Computed values

Al3 Pt1 Ru2 in Cmmm (at 1.5 gigapascals) was studied in GGA-PBEsol, where its atomic volume equals 13.3 Å^3/atom.
Cu2 Ir1 Mn1 in I4/mmm was studied in LDA, where its net magnetic moment μ equals 0.92 μB per atom.
Within GGA-PBEsol, K4 Ni1 S8 Sb2 in P-1 (remark: doubtful) is found to have a hole effective mass (harmonic mean over directions) of 3.145 m_e.
Within optB88-vdW, Ag1 Ca1 In2 in R3m is found to have a formation energy per atom of -0.29 eV atom⁻¹.
Ag1 Cs1 F6 Pb1 in P312 (in the unit cell of CsNaPbF6) was studied in GGA-PBEsol, where its lowest ω_opt(Γ) (< 0 if imaginary) equals 14.04 1/cm.
Within HSE, Ag3 I5 In2 in C2/m is found to have an atomic volume of 34.2 Å^3/atom.
Ba2 O3 Sr1 in Cmcm (at 3 gigapascals) was studied in LDA, where its atomic volume equals 17.7 Å^3/atom.
Within EAM (force field), ordered Mo0.5W0.5 in Amm2 is found to have an atomic volume of 15.8 Å^3/atom.
Within GW (G0W0@r2SCAN), MgZn3S2Se2 in R3m (+1% uniaxial strain along [0001], other dimensions held) is found to have a calculated band gap E_g of 2.86 eV.
Cu4 Ga1 Y1 in Cmmm was studied in r²SCAN, where its formation energy per atom equals -0.33 eV atom⁻¹.
Ca1 O5 Zn4 in I4/mmm was studied in GGA-PBEsol, where its hole effective mass (harmonic mean over directions) equals 1.014 m_e, its shear modulus (VRH average) equals 71.37 GPa, its Young's modulus (Voigt–Reuss–Hill average) equals 185.7 GPa, its elastic constant C11 equals 232.2 GPa and its elastic constant C12 equals 88.28 GPa.
Al4SnSiS2 in I-4 was studied in AFQMC, where its energy of cohesion equals 3.975 eV atom⁻¹.
Mo1 Nb1 Si3 Ti3 in P4mm (in the unit cell of Ti3NbMoAl3) was studied in GGA-PBEsol, where its net magnetic moment μ equals 0.12 μB per atom.
Within r²SCAN, ordered Ag2ZnIn0.5Ga0.5 in Cmmm (uniaxially strained by +1.5% along [001]) is found to have a unit-cell edge length a of 5.833 angstrom, a lattice parameter b of 7.808 angstrom, a unit cell dimension c of 6.006 angstrom, a volumetric mass density of 9.068 g cm⁻³, an average nearest-neighbor distance ⟨d_NN⟩ of 2.850 angstrom and a d_min(Zn–first shell) of 2.838 angstrom.
Mg2 O4 Pd1 in Cmmm was studied in HSE, where its formation energy per atom equals -1.83 eV atom⁻¹.
ordered Ta1.5Nb0.5Rh2In in Amm2 was studied in r²SCAN, where its volumetric mass density equals 12.54 g cm⁻³, its average nearest-neighbor distance ⟨d_NN⟩ equals 2.710 angstrom, its unit-cell edge length a equals 4.453 angstrom, its lattice parameter b equals 4.454 angstrom, its unit cell dimension c equals 17.05 angstrom and its mean nearest-neighbour (NN) distance of tantalum for a coordination number of 14 equals 2.959 angstrom.
BaRh2Ga in R-3m was studied in HSE, where its lowest ω_opt(Γ) (< 0 if imaginary) equals 38.31 1/cm.
Within r2SCAN+rVV10, Pt2 S2 Te4 Zr1 in P3m1 is found to have an atomic volume of 24.2 Å^3/atom.
Se8 Sn3 Te1 in R-3m (applied [11-20]–[0001] shear of +1.5%) was studied in rVV10, where its D(E) averaged from about 0.4 eV below to about 0.4 eV above E_F equals 0.336 states/eV per atom, its strain energy equals 0.160 meV per atom and its shearing stress (τ) equals 0.124 GPa.
ordered Ga0.8Al0.2Sb in I-4m2 was studied in TASK, where its hole effective mass (harmonic mean over directions) equals 0.113 m_e.
Within GGA-PBEsol, In1 Sb1 is found to have an atomic volume of 34.7 Å^3/atom. As measured, In1 Sb1 (F-43m) has a volume of 33.98 Å³/atom (diffraction).
Fr1 La1 O2 in P63/mmc was studied in HSE, where its unit-cell edge length a equals 3.785 angstrom, its unit cell dimension c equals 14.02 angstrom, its volumetric mass density equals 7.522 g cm⁻³ and its average nearest-neighbor distance ⟨d_NN⟩ equals 2.657 angstrom.
Within GGA-PBEsol, N1 Ti6 in Cmmm (remark: without LO-TO splitting) is found to have a highest optical phonon frequency at Γ of 667 1/cm.
Within r²SCAN, Sr2SiGeO6 in P21 (remark: without LO-TO splitting) is found to have a highest optical phonon frequency at Γ of 1030 1/cm.
Ca5 O6 Sr1 in C2/m (ε_biax = -1.5% in the (001) plane) was studied in GGA-PBEsol, where its ε(0) equals 16.3.
Within GFN1-xTB (tight binding), C1 Ge2 Si4 Sn1 in Cm (under biaxial strain of -4.5% in the (001) plane, other dimensions fixed) (remark: without LO-TO splitting) is found to have a highest optical phonon frequency at Γ of 725 1/cm.
Y2In2GaN5 in R-3m was studied in GGA-PBEsol (remark: without LO-TO splitting), where its highest optical phonon frequency at Γ equals 577 1/cm.
Within WC, Ge2 La1 Ru2 in I4/mmm (in the unit cell of LaCo2Ge2) is found to have a calculated band gap E_g of 0.00 eV.
Ga1 Ti3 Zn2 in P4/mmm was studied in AM05, where its D(E) averaged from about 0.2 eV below to about 0.2 eV above E_F equals 0.978 states/eV per atom.
Within MACE-MPA-0+D3(BJ) (machine-learned potential), Cs1 S2 Sc1 in P63/mmc (uniaxially strained by -4.5% along [1-100]) (remark: without LO-TO splitting) is found to have a highest optical phonon frequency at Γ of 390 1/cm.
Mg2PbGePAs3 in P1 was studied in HISS, where its aggregate shear-wave velocity V_S equals 2.487 km s⁻¹ and its elastic Debye temperature θ_D equals 279.9 K.
Au2 Rh1 Ta1 in P4/mmm was studied in r²SCAN, where its formation energy per atom equals 0.03 eV atom⁻¹.